Calculated properties

EuLaO8P2 [I-4m2, No. 119] was studied in HSE06 hybrid DFT, where its largest spin moment on one atom equals 5.936 μB.
Within r2SCAN+rVV10, an O4SiSn(010) slab [Cmmm, No. 65] (slab thickness = 9.8 Å) is found to have an ionization energy of 7.33 eV.
Within PET-OMat-S+D3(BJ) (machine-learned potential), a two-dimensional (2D) nanosheet of Sb2SeTe2 [R3m, No. 160] (2-layer slab) is found to have a cleavage energy of 0.42 J/m2.
Within HSE06 hybrid DFT, a neutral missing oxygen atom in MgO4Sc2 [Fd-3m, No. 227] (28-atom simulation cell) is found to have a calculated widest gap near the Fermi level of 3.223 eV and a calculated gap between filled and empty levels of 2.145 eV.
A neutral missing aluminum atom in Al4CdO8Zn [F-43m, No. 216] (28-site supercell, all Δμ = 0 relative to the elemental phases) was studied in SevenNet-0 (machine-learned potential), where its formation energy equals 10.91 eV.
Within HSE06 hybrid DFT, a sheet of MoWS4 [C2/m] (3 layers) is found to have a calculated band gap of 1.57 eV. As measured, MoWS4 (alloy, P63/mmc) has an optical gap of 1.87 eV (1 layer, reflectance contrast at room temperature).
Within GGA-PBE, a two-dimensional (2D) nanosheet of Bi2SSeTe (remark: doubtful) is found to have an electron affinity of 4.87 eV.
Within HSE06@PBE, a two-dimensional (2D) nanosheet of IIn2Sb [P63mc, No. 186] (2-layer slab) is found to have a calculated band gap of 0.98 eV.
Ge4Se3Te [R3m, No. 160] was studied in r2SCAN meta-GGA, where its shear modulus (Hill average) equals 20.39 GPa, its Young's modulus (Hill average) equals 50.77 GPa, its elastic constant C11 equals 88.36 GPa, its elastic constant C12 equals 26.51 GPa, its elastic constant C13 equals 25.06 GPa and its elastic constant C33 equals 26.74 GPa.
Within PBEsol+D3(BJ), the (010) surface of InGa2P2As [Imm2] (8.0 Å film) (remark: doubtful: it includes the strain energy of another functional's geometry) is found to have a surface energy of 0.99 J/m2.
Within GGA-PBE, an indium atom occupying a silicon lattice site (next to 8 Mo and 2 Si) in D8m pentamolybdenum trisilicide (16.7% In substitution) is found to have a density of states within about 0.4 eV of the Fermi level of 0.593 states/eV per atom.
an Al2AsGaP2(11-20) slab [P3m1, No. 156] (slab thickness = 7.8 Å) was studied in HSE06@PBE, where its calculated band gap equals 1.88 eV.
The (111) facet of calcium chloride (CaCl2) [Fm-3m, No. 225] (slab thickness = 3.8 Å) was studied in GGA-PBEsol, where its surface energy equals 0.21 J/m2.
Al2GaSb3 [Cm, No. 8] was studied in GGA-PBE, where its calculated smallest direct gap equals 0.667 eV.
Mo2SeTe3 [Pmm2, No. 25] was studied in rev-vdW-DF2, where its formation energy equals -0.35 eV/atom.
The (100) surface of orthorhombic MgGeN2 [Pna21] (11.1 Å film) was studied in GGA-PBE, where its surface energy equals 1.59 J/m2.
A neutral missing indium atom (site 1 of 3) in In3O6Sc [R3, No. 146] (30-atom simulation cell) was studied in GGA-PBE, where its net spin moment of the cell equals 2.999 μB and its largest spin moment on one atom equals 0.454 μB.
a fluorite-type cobalt disilicide(111) slab [Fm-3m, No. 225] (slab thickness = 9.3 Å) was studied in GGA-PBEsol (remark: doubtful: it includes the strain energy of another functional's geometry), where its surface energy equals 1.77 J/m2.
InKSn [F-43m, No. 216] was studied in DFT-LDA (remark: doubtful), where its density of states within about 0.4 eV of the Fermi level equals 0.114 states/eV per atom.
The (110) facet of molybdenum (Mo) (slab thickness = 13.4 Å) was studied in PW91, where its density of states within about 0.2 eV of the Fermi level equals 0.836 states/eV per atom.
α-bismuth ferrite was studied in BLYP (remark: not the ground state), where its density of states within about 0.4 eV of the Fermi level equals 0.627 states/eV per atom, its spin polarisation near the Fermi level equals -52.96 % and its largest spin moment on one atom equals 3.122 μB. Experiment gives BiFeO3 (R3c) an ordered moment of 3.9 μB (for Fe, give or take 0.2, including the spin that spreads onto neighbouring oxygen, at 5 K, by inelastic neutron scattering, on a single crystal).
A neutral missing hafnium atom in polar orthorhombic hafnium oxide [Pca21, No. 29] (24-atom simulation cell) was studied in r2SCAN meta-GGA, where its mean outward shift of the defect site's first shell of neighbours equals 0.212 Å and its largest shift of a host atom equals 0.759 Å.
a Hf2N3Nb(001) slab [Immm, No. 71] (slab thickness = 4.7 Å) was studied in revPBE, where its work function equals 3.15 eV.
A sulfur atom occupying a selenium lattice site in Ga4SeTe3 [P3m1, No. 156] (1 in every 4 substituted) was studied in PBEsol+D4+SOC (remark: doubtful: it includes the strain energy of another functional's geometry), where its substitution energy equals -0.18 eV.